First-principles data

| Formula | Symmetry | Case | Theory | Volume [Å³ per atom] | experiment |
|---|---|---|---|---|---|
| Ag16Be8Sn8Te32Cl | Cm | spin polarisation off | r2SCAN+rVV10 | 29.7 | - |
| FeCo2Pb3 | Pmma | - | r2SCAN | 20.2 | - |
| Sr3Al2O6 | R-3c | - | r2SCAN | 15.3 | - |
| Sn15MoTe16 | Im-3m | - | r2SCAN+rVV10 | 31.2 | - |
| LiHf48 | R32 | spin polarisation off | r2SCAN | 22.1 | - |
| CsPd4Bi12 | Im-3 | - | r2SCAN+rVV10 | 28.8 | - |
| La4Ga2O9 | P21/c | - | r2SCAN+rVV10 | 16.2 | volume = 16.34 Å³/atom (diffraction) |
| SrSmAlO4 | I4mm | - | r2SCAN+rVV10 | 12.0 | - |
| Pd2Sn3 | P63/mmc | - | r2SCAN | 21.5 | - |
| Zr2CuAs | P21/m | - | r2SCAN | 18.0 | - |
| ZrCO4 | I41/amd | no spin | r2SCAN | 9.4 | - |
| beta-TiIr | Pm-3m | - | r2SCAN | 15.0 | TiIr (P4/mmm): volume = 14.74 Å³/atom (diffraction) |
| TlSnTe2 | P-3m1 | - | r2SCAN+rVV10 | 32.6 | - |
| Sr23LuZr4O32 | Cmmm | - | r2SCAN | 17.2 | - |
| TiO(SO4) | C2/c | - | r2SCAN | 12.0 | TiO(SO4) (Pnma): volume = 12.95 Å³/atom (298 K, diffraction) |
| Dy2NiSi2 | C2/m | - | r2SCAN+rVV10 | 18.5 | - |
| Sr3V5O12 | Ia-3d | - | r2SCAN+U | 12.9 | - |
| Co3Sn7 | Im-3m | - | r2SCAN | 19.3 | - |
| BiGa7Ti8F48 | P-1 | - | r2SCAN+U | 12.8 | - |
| Fe47NiGe16 | I4/mmm | - | r2SCAN | 12.3 | - |
| CdZn15O16 | Cm | - | B3LYP | 12.5 | - |
| Hg2NpO4 | C2/c | - | r2SCAN+rVV10 | 18.6 | - |
| cubic Laves phase YAl2 | - | - | r2SCAN | 20.2 | - |
| Hf2Te | C2/m | - | r2SCAN | 24.0 | - |